Calculated properties

PtGaSi [P4/nmm], (101) facet, 10.1 Å film by HSE06 (remark: doubtful: it includes the strain energy of another functional's geometry) -> surface energy per unit area 1.03 J m-2
Sc2PBi [R-3m], Hf_Sc, 1 in 14 by HSE06 -> energy of substitution 0.86 eV
Mn4Ir2Co4CuAuAl4 [I-42m] by PBEsol -> calculated energy gap 0.00 eV
W3Mo3Ni2 [P4mm] by r2SCAN+rVV10 -> average DOS within approximately ±0.4 eV of the Fermi level 0.817 states/eV per atom
Al2AsSb [Pmc21], (010) facet, 7.2 Å film by r2SCAN+D3(BJ) -> ionisation energy 4.99 eV
K2AgAuS2 [C2/m], (010) surface, 9.5 Å film by HSE06 -> surface energy per unit area 0.17 J m-2
TiWNi2Si2 [P21/m], (010) facet, 5.4 Å film by r2SCAN -> nearest-neighbor distance averaged over all atoms 2.337 Å, distance between the top and bottom atomic planes of the slab 4.035 Å, min. internuclear distance 2.234 Å
Pd5HgSe [P4/mmm], neutral Pd_i, 28-atom cell, from the pure elements by r2SCAN -> formation energy E_f 1.34 eV
BaCaPb [P4/nmm] by HSE06 -> calculated energy gap 0.63 eV
CuMnZrS4 [Imma] by HSE06 -> average DOS within approximately ±0.4 eV of the Fermi level 0.214 states/eV per atom, spin polarization near the Fermi level 97.19 %, largest atomic spin magnetic moment 4.166 μB
PtNi3 [R-3m], (11-20) facet, 6.5 Å film by PBEsol -> vacuum work function 4.86 eV
WGa2SbO8 [Cmmm] by PBEsol (remark: doubtful: two programs disagree under PBEsol) -> average DOS within approximately ±0.4 eV of the Fermi level 0.114 states/eV per atom
trititanium aluminide [P63/mmc] by r2SCAN -> unit-cell edge length a 5.746 Å, lattice parameter c 4.631 Å, mass per unit volume 4.278 g/cc, nearest-neighbor distance averaged over all atoms 2.809 Å, min. internuclear distance 2.804 Å [experimental value: a = 5.768, c = 4.642 Å (300 K, diffraction), density = 4.2 g/cm³]
Sr2ZnIn2 [C2/m] by r2SCAN -> unit-cell edge length a 11.88 Å, b 4.816 Å, lattice parameter c 12.01 Å
Cr2Rh3Pt4 [C2/m] by PBEsol (remark: not the ground state; without LO-TO splitting) -> highest Γ-point phonon frequency 230 cm⁻¹
ZrSn2S3Se3 [P3m1], P substituting for S (site 3 of 3), 1 in 12 by HSE06+D3(BJ) (remark: doubtful) -> calculated largest spacing between adjacent energy levels near the Fermi level 0.315 eV